Computed values

| crystal | symmetry | system | theory | V/N [Å³ per atom] | measured |
|---|---|---|---|---|---|
| thallium bismuth diselenide | R-3m | at 6 GPa | MACE-MPA-0 (machine-learned potential) | 27.2 | - |
| tin monocarbide | P6_3mc | under uniaxial strain of -2.4% in the [1-100] direction | PBEsol | 15.6 | - |
| SnGe2SiO8 | Pmmm | under uniaxial strain of +2% in the [010] direction | rigid-ion Morse (force field) | 9.8 | - |
| GeBi4Te7 | P-3m1 | (0001) biaxial strain, ε = +3% | LDA | 32.3 | - |
| RbLuTi2O6 | Amm2 | - | r²SCAN | 12.1 | - |
| Y6ScAlN8 | P2/m | +1.5% uniaxial strain along [100] | PET-MAD-S 1.6 (machine-learned potential) | 13.6 | - |
| LaNi2Si3 | P6/mmm | +1.6% biaxial strain in the (0001) plane | PET-OMAD-S (machine-learned potential) | 15.0 | - |
| cobalt mononitride | F-43m | under uniaxial strain of -3.6% in the [111] direction | PBE | 9.5 | - |
| rubidium hydrogen sulphate | P2_1/c | - | MACE-MPA-0 (machine-learned potential) | 16.3 | - |
| cubic dirubidium sulfide | - | - | AM05 | 39.6 | volume = 37.31 Å³/atom (diffraction) |
| MgGeSi2P4 | I-4 | - | PBE | 21.3 | - |
| Mn5Si3-type Zr5Si3 | - | - | MACE-MPA-0 (machine-learned potential) | 19.0 | volume = 18.71 Å³/atom (diffraction) |